Simulation summary

HfSc2Au (P4/mmm) by r2SCAN => lowest optical phonon frequency at Γ (imaginary shown as negative) 78.17 cm^-1
MgCd3Hg2S6 (P3m1) by PBEsol => average volume per atom 24.6 Å^3/atom
LiAu2SbS4 (I-4) by r2SCAN => average volume per atom 22.9 Å^3/atom
TaIrAu (Imm2) by r2SCAN => density of electronic states g(E) within roughly 0.2 eV on either side of the Fermi level 0.457 states/eV per atom, average Fermi velocity 5.010 10⁵ m/s, unscreened plasma energy averaged over polarisation directions 4.584 eV, (ρλ)_avg over directions 13.41 10⁻¹⁶ Ω m²
double perovskite Ba2ScSbO6, +2.25% (001) biaxial strain by r2SCANh+SOC => theoretical lowest direct band-gap energy E_dir 4.910 eV; vs lab value: unstrained Ba2ScSbO6 (Fm-3m): band gap = 4.2 eV (powder, diffuse reflectance)
MoRu3 (P63/mmc) by HISS => average volume per atom 13.5 Å^3/atom
Na3ReO4 (I-42m) by LDA => average volume per atom 13.3 Å^3/atom
Sr2HfS4 (Pbam) by PBEsol => directional harmonic mean hole mass ⟨1/mh*⟩⁻¹ 0.561 m_0, Voigt–Reuss–Hill shear modulus 31.26 GPa, modulus of elasticity (Hill average) 79.35 GPa, Poisson's ratio (Hill) 0.269, polycrystalline longitudinal elastic wave velocity vl 4.565 km s⁻¹
HfIrGe (P-6m2) by HSE06 => lowest optical phonon frequency at Γ (imaginary shown as negative) 104.9 cm^-1
Nb4Ni (Fmmm), pressurized to 8 GPa by r2SCAN (remark: without LO-TO splitting) => ω_max(Γ) 264 cm^-1
Nb2ZnCl6 (C2/m), using the Nb2CdCl6 cell parameters by r2SCAN+D3(BJ) => lowest optical phonon frequency at Γ (imaginary shown as negative) 71.80 cm^-1
Mg2La2CuAgP4 (Cm) by r2SCAN => ΔEf -1.05 eV atom⁻¹